1. Cu3Ge(100) slab (I4/mmm, no. 139), 11.0 Å slab: HSE work function φ 4.63 eV; vs measured: Cu3Ge (Pmmn): work function = 4.47 eV (epitaxial film on sapphire, average value, Kelvin probe force microscopy)
2. Y2TeSe (P4mm, no. 99): r2SCAN-L DOS near EF (about ±0.4 eV) 0.516 states/eV per atom
3. Sr2TiPtO6(100) slab (I4/m, no. 87), 5.5 Å slab: HISS theoretical direct band gap 2.968 eV
4. CsCl-type PdAl, Ge on the Pd site (Ge_Pd), on 1 of 16 sublattice sites: r²SCAN DOS near EF (about ±0.4 eV) 0.283 states/eV per atom
5. Mg2Cd2S3Se (P3m1, no. 156), In on the Cd site (In_Cd) (next to 1 S and 3 Se), on 1 of 8 sublattice sites: MACE-MPA-0 (machine-learned potential) ΔE_sub 0.30 eV
6. Sr4BiBr5(100) slab (C2/m, no. 12), 9.2 Å slab: MGGAC electron affinity 1.53 eV
7. TaRuCoAl (F-43m, no. 216), Ga on the Al site (Ga_Al), on 1 of 8 sublattice sites: optB88-vdW (remark: doubtful: it includes the strain energy of another functional's geometry) ΔE_sub 0.66 eV
8. La2Pd4P3 (C2), neutral P-on-Pd antisite (4-fold site), 36-atom cell, from the pure elements: GGA-PBEsol energy of formation 2.06 eV
9. YPd9In2 (P4/mmm), neutral Pd-on-In antisite, 24-atom cell: TM DOS near EF (about ±0.4 eV) 0.858 states/eV per atom
10. Ti2GaC (R-3m, no. 166): HSE DOS near EF (about ±0.4 eV) 0.266 states/eV per atom
11. Mg3Cd4S6Se (Cm, no. 8), neutral Cd vacancy (V_Cd) (site 4 of 4), cell size N_atoms = 28: LDA (remark: doubtful: the moment doesn't fit the electron count, so bands are partly filled on this k-mesh) theoretical largest gap near EF 1.434 eV, theoretical highest occupied to lowest unoccupied eigenvalue gap 0.000 eV
12. PdCu3 (P63/mmc), (10-10) surface, 9.0 Å film: GGA-PBEsol DOS near EF (about ±0.2 eV) 0.297 states/eV per atom
13. ZrNb2Mo2(001) slab (Cmcm, no. 63), 4.7 Å slab: r2SCAN+rVV10 work function φ 4.39 eV
14. As2SSe2 (R-3m, no. 166), 2D sheet, 2 monolayers: HSEsol theoretical direct band gap 1.170 eV
15. Y2HfP3 (P-3m1), neutral Y vacancy, 24-atom cell, from the pure elements: GGA-PBEsol energy of formation 5.53 eV
16. In2Ga2STe5 (Cm): HISS (remark: doubtful) theoretical largest gap near EF 0.911 eV, theoretical highest occupied to lowest unoccupied eigenvalue gap 0.911 eV
17. Rb2K2Mg4BiSb3 (I4mm, no. 107): GGA-PBEsol (remark: doubtful) hole effective mass (harmonic mean over directions) 0.471 m0
18. Li2PdTeO6 (R3), As substituting for Te, 1 in 4: LDA net spin magnetisation per cell 0.937 μB, largest single-site spin moment (m_max) 0.074 μB
19. Sr2ZrAlO6 (I4/mmm, no. 139): HSE DOS near EF (about ±0.4 eV) 0.364 states/eV per atom
20. Ca3ZnMnO6 (R-3c, no. 167), Cu on the Zn site (Cu_Zn), on 1 of 4 sublattice sites: r²SCAN (remark: not the ground state; doubtful) net spin magnetisation per cell 11 μB, largest single-site spin moment (m_max) 2.609 μB
21. MgHg2O3 (P1, no. 1): rev-vdW-DF2 (remark: doubtful: the cell and its end members may not have kept one structure) ΔH_mix relative to HgO (P3221) and MgO (P3221) 114.9 meV per atom
22. Ge5SSe3Te (R3m, no. 160): HSE theoretical band gap 0.51 eV
23. Ca4SO3Cl4 (C2, no. 5): rev-vdW-DF2 cell volume per atom 21.1 Å^3/atom
24. Hf8Sn(101) slab (I4/mmm, no. 139), 7.8 Å slab: GGA-PBEsol DOS near EF (about ±0.2 eV) 1.254 states/eV per atom
25. Ag2CuSnSe4 (I-4, no. 82), Fe on the Cu site (Fe_Cu), on 1 of 4 sublattice sites: vdW-DF2 DOS near EF (about ±0.4 eV) 0.498 states/eV per atom, spin polarization near the Fermi level 1.18 %, net spin magnetisation per cell 3.863 μB, largest single-site spin moment (m_max) 3.105 μB
26. HfPt2S6 (R-3, no. 148), 2D sheet, 2 monolayers: rVV10 cleaving energy 0.42 J/m^2
27. InAl3AsSb3 (Cm), (010) surface, 10.8 Å film: GGA-PBEsol surface formation energy 0.55 J/m^2
28. Ba2WO5 (Pnma, no. 62), Sr on the Ba site (Sr_Ba) (site 1 of 2), on 1 of 8 sublattice sites: DD-r2SCANH theoretical largest gap near EF 5.188 eV, theoretical highest occupied to lowest unoccupied eigenvalue gap 5.188 eV; vs measured: undoped Ba2WO5 (Pnma): band gap = 3.9 eV (powder, UV-vis diffuse reflectance)
29. Sr2Pd3GaGe4 (C222, no. 21): N12 DOS near EF (about ±0.4 eV) 0.427 states/eV per atom
30. Pd2NiF8 (C2/m), (100) surface, 8.9 Å film: HSE (remark: not the ground state) largest single-site spin moment (m_max) 1.026 μB
31. ScFeCo2C (P4/mmm), neutral Co vacancy, 30-atom cell: LDA DOS near EF (about ±0.4 eV) 0.865 states/eV per atom, spin polarization near the Fermi level -21.77 %, net spin magnetisation per cell 4.969 μB, largest single-site spin moment (m_max) 0.646 μB
32. AlSiP3(001) slab (Pnma, no. 62), 9.1 Å slab: WC ionization potential 5.06 eV